Compound & Space group & Method & Result & measured \\
\hline
OsGe2 & C2/m & HSEsol & lattice constant a 8.932 Å; lattice constant b 3.059 Å; lattice constant c 7.640 Å; cell angle β 119.22 degrees & - \\
half-Heusler titanium cobalt antimonide & F-43m & BEEF-vdW & lattice constant a 5.907 Å & a = 5.882 Å (half-Heusler, MgAgAs type, ceramic, 300 K, X-ray powder diffraction with Ge standard) \\
potassium magnesium carbonate & R-3m & LDA & lattice constant a 5.085 Å; lattice constant c 16.564 Å & a = 5.154, c = 17.288 Å (single crystal, synchrotron single-crystal XRD) \\
ZnHoCsTe$_{3}$ & Cmcm & PBEsol & lattice constant a 4.331 Å; lattice constant b 16.781 Å; lattice constant c 11.454 Å & a = 4.376, b = 16.721, c = 11.582 Å (153 K, diffraction, on the paper's own axes) \\
C15 Pt$_{2}$Nd & - & BLYP & lattice constant a 7.953 Å & a = 7.694 Å (C15 Cu2Mg type) \\
C40 chromium disilicide & - & r2SCAN+D4 & lattice constant a 4.350 Å; lattice constant c 6.295 Å & a = 4.42, c = 6.35 Å (C40) \\
orthorhombic lithium thiogallate & - & r2SCAN+D3 & lattice constant a 6.492 Å; lattice constant b 7.807 Å; lattice constant c 6.203 Å & a = 6.516, b = 7.864, c = 6.221 Å (powder X-ray diffraction, on the paper's own axes) \\
CoTiO3 & R-3 & optB88-vdW & lattice constant a 5.053 Å; lattice constant c 13.916 Å & a = 5.066, c = 13.918 Å (ilmenite type, 298 K, X-ray diffraction) \\
ScSI & Pmmn & r2SCAN & lattice constant a 3.922 Å; lattice constant b 5.081 Å; lattice constant c 9.377 Å & - \\
trigonal strontium digermanide & - & HSE06+D3 & lattice constant a 4.056 Å; lattice constant c 5.068 Å & a = 4.104, c = 5.165 Å (diffraction) \\
CaIrO3 & Cmcm & HSE06 & lattice constant a 3.162 Å; lattice constant b 9.846 Å; lattice constant c 7.232 Å & a = 3.136, b = 9.882, c = 7.299 Å (205 K, diffraction, on the paper's own axes) \\
HgCs$_{2}$Se$_{2}$ & Pbam & PBE+D3 & lattice constant a 8.258 Å; lattice constant b 10.359 Å; lattice constant c 4.753 Å & a = 8.185, b = 10.33, c = 4.711 Å (single crystal, 100 K, single-crystal X-ray diffraction, on the paper's own axes) \\
Cs$_{4}$GeP$_{4}$Se$_{12}$ & Pca2$_{1}$ & LAK & lattice constant a 14.742 Å; lattice constant b 7.735 Å; lattice constant c 25.121 Å & a = 14.327, b = 7.62, c = 24.63 Å (293 K, diffraction, on the paper's own axes) \\
Pb$_{2}$NbO$_{8}$Se$_{2}$Cl & P2$_{1}$ & HSEsol & lattice constant a 8.599 Å; lattice constant b 5.376 Å; lattice constant c 10.692 Å; cell angle β 112.37 degrees & - \\
hexagonal terbium indate & P6$_{3}$cm & r2SCAN+rVV10 & lattice constant a 6.291 Å; lattice constant c 12.252 Å & a = 6.309, c = 12.307 Å (273 K, diffraction) \\
hexagonal Mn$_{3}$Ge & - & RPBE & lattice constant a 5.205 Å; lattice constant c 4.285 Å & a = 5.36, c = 4.32 Å (hexagonal DO19) \\